{"compound": "CsCl-type CoSi", "space_group": "Pm-3m", "method": "AM05", "remark": "doubtful: it includes the strain energy of another functional's geometry", "E_f [eV/atom]": -0.59, "measured": "CoSi (P213): formation enthalpy = -95 kJ/mol (give or take 0.021, at 298 K, by Knudsen effusion mass spectrometry)"}
{"compound": "V₆RhSi", "space_group": "Pm-3", "method": "PET-OMAD-S (machine-learned potential)", "E_f [eV/atom]": -0.44}
{"compound": "LaPd₂Sb", "space_group": "R-3m", "method": "HSE06", "E_f [eV/atom]": -1.10}
{"compound": "Sr₃Ga₄", "space_group": "Immm", "method": "optB88-vdW", "remark": "doubtful: it includes the strain energy of another functional's geometry", "E_f [eV/atom]": -0.51}
{"compound": "Mg₂Co₃Ga", "space_group": "R-3m", "method": "PBEsol", "E_f [eV/atom]": -0.13}
{"compound": "Sc₄C₃", "space_group": "I-43d", "method": "r²SCAN", "E_f [eV/atom]": -0.71}
{"compound": "LaSc₂In₃N₆", "space_group": "P3m1", "method": "r²SCAN", "E_f [eV/atom]": -0.86}
{"compound": "LaYMn₂Ru₂P₄", "space_group": "C222", "method": "SCAN", "remark": "doubtful: it includes the strain energy of another functional's geometry", "E_f [eV/atom]": -0.95}
{"compound": "Cd2SnSiAs4", "space_group": "I-4", "method": "HSE06", "E_f [eV/atom]": -0.20}
{"compound": "Pd5Pb", "space_group": "R32", "method": "HSE06", "E_f [eV/atom]": -0.33}
{"compound": "Zr₃Sn", "space_group": "P6₃/mmc", "method": "r²SCAN+rVV10", "E_f [eV/atom]": -0.43}
{"compound": "B4AlPSb4", "space_group": "R3m", "method": "PBEsol", "E_f [eV/atom]": 0.34}
{"compound": "Ga₆AlAs₇", "space_group": "R3m", "method": "r²SCAN+D4", "remark": "doubtful: it includes the strain energy of another functional's geometry", "E_f [eV/atom]": -0.47}
{"compound": "L12 PtPd₃", "method": "WC", "E_f [eV/atom]": -0.02}
{"compound": "HfGaAl", "space_group": "Pmma", "method": "PBEsol", "E_f [eV/atom]": -0.36}
{"compound": "KBrF₂", "space_group": "P6₃/mmc", "method": "PBEsol", "E_f [eV/atom]": -1.83}
{"compound": "ordered Ba₀.₅Sr₀.₅LaAu₄", "space_group": "Immm", "method": "PET-MAD-S 1.6 (machine-learned potential)", "E_f [eV/atom]": -0.86}
{"compound": "Ag₈Al", "space_group": "I4/mmm", "method": "mBEEF", "remark": "doubtful: it includes the strain energy of another functional's geometry", "E_f [eV/atom]": -0.05}
{"compound": "ordered Zr₂.₅Ti₀.₅Sn", "space_group": "I4/mmm", "method": "r²SCAN", "E_f [eV/atom]": -0.37}
{"compound": "Cd2AsCl", "space_group": "I-42d", "method": "PBEsol+D3", "E_f [eV/atom]": -0.39}
{"compound": "Ti₃Ir₂ZnGa₂Al", "space_group": "Amm2", "method": "LDA", "remark": "doubtful: it includes the strain energy of another functional's geometry", "E_f [eV/atom]": -0.64}
{"compound": "RbMgAsCl₆", "space_group": "P312", "method": "r²SCAN", "E_f [eV/atom]": -1.57}
{"compound": "InHBr", "space_group": "C2/m", "method": "RPA@r²SCAN", "remark": "doubtful: it includes the strain energy of another functional's geometry", "E_f [eV/atom]": -0.52}
{"compound": "ordered K₀.₅Cs₀.₅AlSi", "space_group": "P4mm", "method": "PBEsol", "E_f [eV/atom]": -0.10}